ordered GaAs0.75Sb0.25 in R3m, neutral As monovacancy (site 1 of 3), 32-atom cell, from the pure elements by PBE → defect formation energy 2.33 eV
GaAlO3 in R32, Hg substituting for Al, 1 in 8 by HSEsol → theoretical widest DOS gap near the Fermi level E_F 3.780 eV, theoretical energy gap between occupied and unoccupied states 0.000 eV, total spin moment m_s of the cell 1 μB, max. atomic spin moment m_s 0.189 μB [observed: GaAlO3 (alloy, R-3c): band gap 6.45 eV (film, XPS energy-loss onset)]
ordered ZrSi0.5Ge0.5(010) slab in Pmn2_1, 7.0 Å film by optB88-vdW → work function Φ 3.03 eV
Al3NiPtCo(110) slab in C2/m, 14.6 Å film by PBE → nearest-neighbor distance averaged over all atoms 2.463 Å, film thickness measured between the outermost atomic centers 13.29 Å, shortest nearest-neighbor distance 2.338 Å
AlGa2N3 in P3m1, C replacing N (site 1 of 6), 16.7% C by HSE06 → theoretical energy gap between occupied and unoccupied states 0.000 eV
Fe2Cr, (10-10)-oriented slab, about 10 Å thick ({211} on the underlying cubic axes), with Mn for the outermost Fe by PBE (remark: doubtful) → net magnetization 1.28 μB per atom
SnGeSb4Se8 in C2/m, sheet, 2 layers by r²SCAN+rVV10 → valence band maximum below the vacuum level 5.34 eV
face-centered tetragonal In(001) slab, 6.5 Å film by PBEsol (remark: doubtful) → density of states N(E) averaged over approximately E_F ± 0.2 eV 0.586 states/eV per atom
Cs2InAlCl6 in Fm-3m by PBEsol → speed of sound (longitudinal, polycrystalline) 3.200 km s⁻¹, polycrystalline transverse sound velocity 1.612 km s⁻¹, elastic-constant Debye temperature T_D 173.8 K
Li2O in Fm-3m, neutral O vacancy, 24-atom cell by HSE06@PBE → theoretical widest DOS gap near the Fermi level E_F 3.046 eV, theoretical energy gap between occupied and unoccupied states 2.818 eV [observed: undoped Li2O (Fm-3m): band gap 8.0 eV (single crystal)]
Sb2Se2Te, sheet by PBE+D3 → electron affinity (EA) 4.77 eV
Na2ReI6 in R-3, sheet, 1 layer by rev-vdW-DF2 → E_f -0.73 eV atom⁻¹
B2PAs in P-4m2, neutral P interstitial, 32-atom cell, from the pure elements by PBEsol → defect formation energy 6.01 eV
Al2ZnO4 in Cmcm by PBEsol → volume 8.7 A^3/atom [observed: Al2ZnO4 (Fd-3m): volume 9.46 Å³/atom (diffraction)]
ordered Ge0.25Si0.75(11-20) slab in R3m, 15.5 Å film, hydrogen-capped by PBEsol → valence band maximum below the vacuum level 4.50 eV
Sb3N5(001) slab in Cmcm, 10.4 Å film by PBE → valence band maximum below the vacuum level 5.62 eV